BEEF-vdW run on wurtzite zinc monosulfide [P63mc] finished: average volume per atom = 20 Å3/atom [observed: volume 19.81 Å³/atom (diffraction)]
RPBE run on trinickel tellurate [R3] finished: unit-cell parameter a = 5.198 Å, unit-cell edge length c = 14.140 Å [observed: a = 5.103, c = 13.755 Å (diffraction)]
r²SCANh run on orthorhombic CZSiS finished: unit-cell parameter a = 7.315 Å, b lattice parameter = 6.424 Å, unit-cell edge length c = 6.119 Å [observed: a = 7.437, b = 6.4, c = 6.139 Å (296 K, diffraction, on the paper's own axes)]
DFT (PBEsol) run on Ga4SnS7 [Pc] finished: computed direct band gap = 2.49 eV [observed: band gap 3.1 eV]
BEEF-vdW run on orthorhombic calcium dibromide finished: average volume per atom = 35 Å3/atom [observed: volume 32.74 Å³/atom (diffraction)]
r²SCAN+D3 run on BaV2O6·H2O [P212121] finished: unit-cell parameter a = 7.355 Å, b lattice parameter = 8.982 Å, unit-cell edge length c = 9.605 Å
CAM-B3LYP run on CaZn2N2 [P-3m1], on the r2SCAN structure finished: computed energy gap = 4.8 eV [observed: band gap 1.8 eV (trigonal P-3m1, powder, 300 K, diffuse reflectance)]
vdW-DF2 run on rubidium tetrachloroaurate(III) [C2/c] finished: unit-cell parameter a = 12.534 Å, b lattice parameter = 5.891 Å, unit-cell edge length c = 10.225 Å, unit cell parameter beta = 102.03 deg [observed: b = 5.902 Å (crystal structure determination, on the paper's own axes)]